DFT results

ordered Ga1.5Al0.5NSb [Pmm2]
functional: DFT (r2SCAN)
heat of formation: -0.1 eV atom⁻¹

L21 YAu2In
functional: hybrid DFT (HSE06)
mean atomic volume: 21 Å³/atom
observed: volume = 20.58 Å³/atom (diffraction)

tetragonal tungstia [P4/ncc]
functional: DFT (PBEsol)
calculated band gap: 1.0 eV
observed: WO3 (P21/c): band gap = 2.7 eV (indirect)

Au4PdIn [C2/m]
functional: hybrid DFT (HSE06)
electronic density of states near the Fermi level (within about 0.2 eV): 0.239 states/eV per atom

chalcopyrite magnesium silicon diphosphide, under +2.25% shear between [100] and [001]
functional: DFT (PBEsol)
remark: without LO-TO splitting
ω_max(Γ): 482 cm^-1

Na2 P1 S4 Tl1 [I-42m]
functional: SG4
elastic constant C11: 50.11 GPa
elastic constant C12: 17.61 GPa
elastic constant C13: 15.51 GPa
elastic constant C33: 32.84 GPa
elastic constant C44: 4.20 GPa

Ge3 La1 Pt1 [I4mm], under uniaxial strain of -1.5% in the [001] direction
functional: DFT (PBEsol)
mean atomic volume: 20 Å³/atom

C1 Hf1 N1 Zr1 [R3m]
functional: OFR2
electronic density of states near the Fermi level (within about 0.2 eV): 0.241 states/eV per atom
⟨vF⟩: 8.494 10⁵ m/s